DFT results

Crystal; Symmetry; System; Functional; Remark; Result; experimental value
Ba8La15ScO32; R-3m; (10-11) surface; r2SCAN; may be polar; γ_surf 1.04 J/m²; -
SrSi4O9; P321; -; HSE06; -; calculated lowest direct bandgap 6.63 eV; -
hexagonal LaNi₂Rh₃; P6/mmm; (112̄0) surface, nonmagnetic calculation; r2SCAN; -; γ_surf 2.04 J/m²; -
orthorhombic Fe₂B₇; Pbam; -; r2SCAN; -; minimum site-exchange energy of two unlike atoms 2.89 eV; -
tetragonal Sr₂Pt₇AlP₃; I4̄m2; -; r2SCAN; -; calculated electronic band gap 0.00 eV; -
orthorhombic YIrGe; Pnma; (210) surface; r2SCAN+rVV10; -; work function Φ 3.63 eV; -
TbMgGa3; Cmcm; (170) surface; r2SCAN; -; work function Φ 4.03 eV; -
cubic AcTiO₃; Pm3̄m; -; r2SCAN+rVV10; the magnetic order is undecided; total magnetic moment per atom 0.00 Bohr magnetons per atom; -
monoclinic LiScBr₄; P2/m; -; r2SCAN+rVV10; -; atomic volume 26.5 A^3/atom; -
rhombohedral TiAl₈C₇; R3̄m; -; r2SCAN; -; total magnetic moment per atom 0.00 Bohr magnetons per atom; -
tetragonal ordered InSb₀.₅As₀.₅; P4̄m2; -; QSGW; -; calculated electronic band gap 0.28 eV; InSb0.5As0.5 (alloy, zinc blende, F-43m): band gap 0.11 eV (film, 5 K, magneto-infrared transmission)
orthorhombic BaCa₂(CO₃)₂F₂; Cmcm; -; HSE06; -; calculated electronic band gap 6.78 eV; -
orthorhombic NaBaSn; Imm2; Znᵢ defect; the study of a defect (r2SCAN, against HSE06's band edges); -; "ΔEf of the defect at midgap under optimal growth conditions for its formation 0.31 eV; midgap interstitial formation energy E_form relative to the elemental phase 0.09 eV"; -
tetragonal SrTi₂As₂O; P4/mmm; -; r2SCAN; -; ΔEf -1.76 eV/atom; -
orthorhombic ordered SbTe₀.₅S₂.₅; Pmmn; (110) surface; r2SCAN+rVV10; perhaps lowered by a distortion; γ_surf 0.28 J/m²; -
monoclinic Rb₄BiAsI₁₀O₃₀; C2; -; r2SCANh; -; total magnetic moment per atom 0.00 Bohr magnetons per atom; -